Simulation summary

Pd2In2AuSb (space group R-3m, #166) was studied in PET-OMAD-S (machine-learned potential), where its lowest zone-centre optic mode frequency (negative when imaginary) equals 42.59 cm^-1.

AgHf5 (space group P4/mmm, #123) was studied in DFT (PBEsol), where its bulk modulus B equals 114 GPa.

Ti2RhPtGa2 (space group P-6m2) (+2.4% biaxial strain in the (0001) plane) was studied in DFT (PBEsol), where its volume per atom equals 15.0 Å3/atom.

PtNb (space group P4/mmm, #123) was studied in MACE-MPA-0 (machine-learned potential), where its Hill shear modulus equals 108.8 GPa, its VRH-averaged elastic modulus E equals 284.0 GPa, its C11 equals 411.9 GPa, its C12 equals 142.5 GPa, its C13 equals 165.6 GPa and its C33 equals 416.9 GPa.

Ta2Nb3VAsP5 (space group Cm) was studied in DFT (PBEsol), where its volume per atom equals 15.4 Å3/atom.

Within HSE06 hybrid DFT, Sn2Ni (space group R-3m, #166) (lattice parameters set to AuSn2 values) is found to have a theoretical energy band gap of 0.00 eV.

Within SevenNet-l3i5 (machine-learned potential), NiAgTe2 (space group R-3m, #166) (remark: without LO-TO splitting) is found to have a top zone-centre optical mode of 144 cm^-1.

Within r²SCAN+D3(BJ)-ATM, NaKTeCl6 (space group P312, #149) (remark: doubtful) is found to have a harmonic average of the effective mass of holes over crystal directions of 2.740 m0.

Within optPBE-vdW, CdZnMg4Se6 (space group P1, #1) is found to have an electron effective mass of 0.17 m0.

Within r2SCAN meta-GGA, Ba2SnGe (space group Amm2) (+2.25% biaxial strain in the (001) plane) is found to have an a-axis length of 4.616 angstrom, a b-axis length of 5.372 angstrom, a c lattice constant of 12.16 angstrom, a density ρ of 5.132 g cm⁻³, a mean nearest-neighbour distance of 3.221 angstrom and a shortest Ge–neighbor distance in the first coordination shell of 2.857 angstrom.

Within SCAN, TiAg3Se4 (space group P-43m) is found to have a theoretical energy band gap of 0.00 eV.

Within DFT (PBEsol), InAuTe4 (space group C2/m, #12) (under biaxial strain of -1.5% in the (001) plane) is found to have a theoretical energy band gap of 0.00 eV.

Within HSE06 hybrid DFT, Al4CuPtRh2 (space group R-3m, #166) is found to have a C33 of 337.2 GPa, a C44 of 60.88 GPa, a Poisson's ratio from the Hill-averaged bulk and shear moduli of 0.324, a polycrystalline P-wave velocity of 5.724 km/s, an aggregate shear-wave velocity V_S of 2.921 km/s and an elastic Debye temperature θ_D of 410.3 K.

Within DFT (PBEsol), KSrHgSb (space group F-43m) is found to have a lowest zone-centre optic mode frequency (negative when imaginary) of 46.97 cm^-1 and a n_e − n_o of 0.000.

Sn2Mg2PAs3 (space group C2, #5) was studied in r2SCAN meta-GGA, where its heat of formation equals -0.42 eV/atom.

AlB2N3 (space group P3m1, #156) (uniaxial [11-20] strain of +1%) was studied in PET-OMAD-S (machine-learned potential), where its E(ε) − E(0) equals 1.132 meV atom⁻¹ and its uniaxial stress (+ tensile, − compressive) equals 4.804 GPa.

diantimony trioxide (space group P-42_1c, #114) was studied in HSE06 hybrid DFT, where its theoretical smallest direct gap equals 3.480 eV. In the lab, Sb2O3 (orthorhombic, Pccn) shows an optical gap of 3.3 eV.

Within HSE06 hybrid DFT, GaPt2CaSr (space group C2, #5) is found to have a volume per atom of 22.7 Å3/atom.

Within DFT-LDA, chalcopyrite ZnSnAs2 (space group I-42d) (+1% biaxial strain in the (001) plane, other dimensions held) is found to have an E(ε) − E(0) of 2.079 meV atom⁻¹ and a mean in-plane stress σ_∥ (positive = tensile) of 1.356 GPa.

W2GaAlSc2O12 (space group P-3, #147) was studied in DFT (PBEsol), where its theoretical smallest direct gap equals 2.666 eV.

Within DFT (PBEsol), PbGeAs2 (space group I-42d, #122) (lattice parameters set to CdGeAs2 values) (remark: without LO-TO splitting) is found to have a top zone-centre optical mode of 296 cm^-1.

SrTiF6 (space group R-3m) was studied in r2SCAN meta-GGA (remark: doubtful: two programs disagree under PBEsol), where its static dielectric constant ε_0 equals 14.5.

Within DFT (PBEsol), VAlNaO4 (space group I-4, #82) (remark: without LO-TO splitting) is found to have a top zone-centre optical mode of 854 cm^-1.

Within rVV10, AuPS2 (space group Pm) (+2% biaxial strain in the (100) plane, other dimensions held) is found to have a lowest zone-centre optic mode frequency (negative when imaginary) of 78.20 cm^-1.

Within HSE06 hybrid DFT, AlZnAgTe3 (space group P1, #1) is found to have an a-axis length of 4.357 angstrom, a b-axis length of 6.331 angstrom, a c lattice constant of 7.624 angstrom, a density ρ of 5.331 g cm⁻³, a mean nearest-neighbour distance of 2.644 angstrom and an avg. distance from Al to its 4 NNs of 2.643 angstrom.

AlRh2Li (space group Fm-3m, #225) was studied in PET-OMat-S (machine-learned potential) (remark: without LO-TO splitting), where its top zone-centre optical mode equals 441 cm^-1.

Within BEEF-vdW, ordered Sc0.5Al0.5N (space group R3m, #160) (under biaxial strain of +3% in the (0001) plane) is found to have a lowest zone-centre optic mode frequency (negative when imaginary) of 184.5 cm^-1.

Cd2V2O7 (space group C2/m) was studied in optB88-vdW, where its theoretical smallest direct gap equals 2.680 eV.

Al5Ta (space group Cm, #8) was studied in DFT-LDA, where its theoretical energy band gap equals 0.00 eV.

Sn4Co2Mn (space group R-3m, #166) was studied in MACE-MPA-0 (machine-learned potential), where its C44 equals 26.60 GPa, its Poisson's ratio from the Hill-averaged bulk and shear moduli equals 0.406, its polycrystalline P-wave velocity equals 3.361 km/s, its aggregate shear-wave velocity V_S equals 1.334 km/s and its elastic Debye temperature θ_D equals 171.2 K.

Within PET-MAD-S 1.6 (machine-learned potential), RuNbZr (space group I4mm, #107) (lattice parameters set to TaNbRu values) is found to have a lowest zone-centre optic mode frequency (negative when imaginary) of 185.2 cm^-1.

wurtzite cadmium(II) oxide (space group P6_3mc, #186) (initial space group Cmc21) was studied in r2SCAN meta-GGA, where its volume per atom equals 16.5 Å3/atom. Experimentally, CdO (Fm-3m) has a volume of 12.94 Å³/atom (diffraction).